* CaN₃Ti₂ in Immm: DFT (r2SCAN) phonon-limited resistivity at 300 K along the best direction in r2SCAN 32.70 μΩ cm
* BiHLi₂Mg in Immm: optB86b-vdW net magnetic moment 0.00 μB per atom
* monoclinic O₆SbScSr₂: DFT (r2SCAN) net magnetic moment 0.00 μB per atom
* AlSb in F4̄3m: HSE06 with spin-orbit coupling excess of the least direct gap over the band gap by HSE06 with spin-orbit coupling 0.46 eV, narrowing of HSE06's band gap by spin-orbit coupling 0.23 eV
* Fe₆GeSi in Fm3̄m: DFT (PBEsol) phonon-limited resistivity at 300 K along the best direction 27.49 μΩ cm, mean spin polarisation of a current that phonons alone scatter 35 %, size of the mean spin polarisation of a current that phonons alone scatter 35 %, largest spin polarisation along any direction of a current that phonons alone scatter 35 %
* GeI₂Y₂ in R3̄m: hybrid DFT (HSE06) theoretical least direct gap 1.04 eV
* D022-Ga₃Ti: r2SCAN+rVV10, from the Fermi surface mean plasma frequency 4.85 eV
* IrLiLu₂ in Fm3̄m: DFT (r2SCAN) mean ε2 of the transitions between bands from 800 to 2500 nm 20.1, mean absorption of a small sphere in water from 700 to 1350 nm 9.3 μm² per μm³, mean absorption of a small sphere in water from 400 to 700 nm 18.4 μm² per μm³
* ClLaO₂Pb in P4/mmm: DFT (r2SCAN) net magnetic moment 0.00 μB per atom
* Cr3Si-type Mo₃Pt: DFT (r2SCAN) net magnetic moment 0.00 μB per atom
* As₂Li₂Th in P3̄m1: HSE06+D3 volume 20.8 Å³ per atom
* K2Te3 in Immm: r2SCAN with spin-orbit coupling spin splitting at the valence edge in r2SCAN 0.000 meV, Rashba coefficient of the valence edge in r2SCAN 0.00 eV Å, spin splitting at the conduction edge in r2SCAN 0.000 meV, Rashba coefficient of the conduction edge in r2SCAN 0.00 eV Å, valley splitting of the valence edge in r2SCAN 0.000 meV
* MgSnSr in Pnma: hybrid DFT (HSE06) theoretical band gap 0.00 eV
* AlCaZn₄ in Cmmm: DFT (r2SCAN) theoretical band gap 0.00 eV
* cubic AsB in F4̄3m: hybrid DFT (HSE06) volume 13.6 Å³ per atom [lab value: volume 13.63 Å³/atom (diffraction)]
* PbSb₂SnTe₂ in P3m1: DFT (PBEsol) net magnetic moment 0.00 μB per atom